formula  symmetry  case  functional  remark  result  experiment
NiAu  C2/m  -2% biaxial strain in the (100) plane  DFT (PBEsol)  -  maximum distance from Ni to its first-shell neighbors 2.711 Å; (100) out-of-plane strain 2.122 %  -
tungsten diphosphide  No. 12  -1.5% axial strain in the [010] direction  PET-MAD-S 1.6 (machine-learned potential)  -  total energy per atom referenced to zero strain 2.581 meV per atom; applied uniaxial stress (σ > 0 for tension) -3.805 GPa  -
Cr$_4$AlSnC$_2$  No. 187  -  DFT-LDA  -  density of electronic states g(E) within roughly 0.2 eV on either side of the Fermi level 0.939 states/eV per atom; spin polarisation in the vicinity of the Fermi level -9.37 %; maximum local spin moment 0.680 μ_B  -
Ge$_2$HfN$_4$  No. 9  -  DFT (PBEsol)  -  Voigt–Reuss–Hill shear modulus 91.96 GPa; aggregate Young's modulus Y (VRH) 230.6 GPa; Poisson's ratio ν$_H$ in the Hill approximation 0.254; polycrystalline longitudinal sound velocity 6.012 km s⁻¹; aggregate shear-wave velocity V$_S$ 3.455 km s⁻¹  -
lutetium niobate  No. 4  -  PBEsol+U  doubtful  reciprocal of the direction-averaged inverse hole effective mass 1.968 m_0  -
ordered Sn$_{0.2}$Si$_{0.8}$C  No. 156  +1.6% biaxial strain parallel to (0001)  PET-OMAD-S (machine-learned potential)  -  total energy per atom referenced to zero strain 8.282 meV per atom; mean in-plane stress (negative in compression) 7.165 GPa  -
ZnHgH$_3$F  No. 38  -  PBE+D3(BJ)  -  effective mass of electrons 0.35 m_0  -
ordered Sb$_2$Se$_{0.5}$Te$_{2.5}$  No. 1  +3% biaxial strain parallel to (100)  PET-OMat-S+D3(BJ) (machine-learned potential)  -  volume per atom 32 Å³ per atom  -
YIn$_2$AlO$_6$  No. 146  +0.8% axial strain in the [0001] direction  DFT (PBE)  -  total energy per atom referenced to zero strain 0.435 meV per atom; applied uniaxial stress (σ > 0 for tension) 1.385 GPa  -
Y$_2$ScInN$_4$  No. 10  -  revPBE  doubtful: it includes the strain energy of another functional's geometry  formation energy from the elements -1.1 eV per atom  -
ordered Cd$_{0.5}$Zn$_{0.5}$Se  No. 156  -  DFT (PBEsol)  -  a-axis length 4.126 Å; unit-cell edge length c 6.837 Å; mass density 5.531 g/cm³; average nearest-neighbour interatomic distance 2.492 Å; min. Se–1NN distance 2.439 Å; maximum distance from Se to its first-shell neighbors 2.625 Å  -
Ba2ZrTiO6  Pmm2  -  DFT (PBE)  doubtful  reciprocal of the direction-averaged inverse hole effective mass 1.287 m_0  -
PbSnSeTe  No. 123  +1.2% biaxial strain parallel to (001)  DFT (PBE)  -  total energy per atom referenced to zero strain 2.934 meV per atom; mean in-plane stress (negative in compression) 1.299 GPa  -
MgHgSeTe  No. 160  -3% axial strain in the [1$\bar{1}$00] direction  MACE-MPA-0 (machine-learned potential)  -  total energy per atom referenced to zero strain 3.678 meV per atom; applied uniaxial stress (σ > 0 for tension) -1.168 GPa  -
hcp elemental silver  -  +0.5% axial strain in the [0001] direction  DFT (PBEsol)  -  computed energy band gap 0.0 eV  unstrained Ag (Fm-3m): band gap = 0 eV (a metal, no gap)
ZrN  Fm-3m  on the lattice of TiN  WC  -  density of electronic states g(E) within roughly 0.2 eV on either side of the Fermi level 0.253 states/eV per atom; avg. Fermi velocity v$_F$ 12.35 10⁵ m/s  -
ordered CdSe$_{0.5}$Te$_{0.5}$  No. 156  -  DFT (PBEsol)  -  lowest optical phonon frequency at Γ (imaginary shown as negative) 31.33 cm^-1  -
InGaAlAs3  P3m1  -  r2SCAN meta-GGA  -  volume per atom 25 Å³ per atom  -
V$_2$CO  No. 166  -1.5% biaxial strain parallel to (0001)  SevenNet-l3i5 (machine-learned potential)  -  volume per atom 10 Å³ per atom  -
Co$_2$Al$_5$  No. 12  +1.6% biaxial strain parallel to (100)  DFT-LDA  -  density of electronic states g(E) within roughly 0.2 eV on either side of the Fermi level 0.428 states/eV per atom; total energy per atom referenced to zero strain 5.563 meV per atom; mean in-plane stress (negative in compression) 4.088 GPa  -
SnZr$_2$SiO$_8$  No. 35  -  r²SCAN+rVV10  -  reciprocal of the direction-averaged inverse hole effective mass 2.009 m_0  -
Ga$_2$NAs  No. 156  fixed Ga$_2$NP cell  DFT (PBEsol)  -  average nearest-neighbour interatomic distance 2.078 Å; mean As-site bond distance (CN = 4) 2.309 Å  -
ZrPtSi  No. 216  fixed TiPtSi cell  DFT (PBEsol)  -  lowest optical phonon frequency at Γ (imaginary shown as negative) 264.9 cm^-1  -
K$_4$Bi$_3$  No. 63  -  DFT (PBE)  -  volume per atom 44 Å³ per atom  -
TaC  Fm-3m  on the lattice of ZrC  r2SCAN meta-GGA  -  Fermi-level density of states 0.370 states/eV per atom; avg. Fermi velocity v$_F$ 8.875 10⁵ m/s  -
TiRuWN$_3$  No. 6  -  DFT-LDA  doubtful: it includes the strain energy of another functional's geometry  formation energy from the elements -0.8 eV per atom  -
Co$_2$PtPd  No. 65  magnetic ordering: ferromagnetic  DFT (PBE)  -  total magnetic moment per atom 1.1 Bohr magnetons per atom  -
rubidium fluoride  No. 221  -  GW (G0W0 from PBE)  -  computed energy band gap 9.2 eV  RbF (rock salt, Fm-3m): band gap = 10.3 eV (mostly low-temperature values)
hafnium diselenide  -  nanosheet, uniaxial strain of +2.4% in the sheet plane, transverse to the shortest primitive vector  DFT (PBEsol)  -  conduction band minimum below the vacuum level 5.0 eV  -
CrSO6  P4mm  -  DFT (PBEsol)  -  volume per atom 13 Å³ per atom  -
rhodochrosite (manganese(II) carbonate)  No. 167  -  DFT (PBEsol)  -  effective mass of electrons 1.42 m_0  -
KLaTiO$_4$  No. 129  +1.6% biaxial strain parallel to (001)  DFT-LDA  doubtful  reciprocal of the direction-averaged inverse hole effective mass 4.998 m_0  -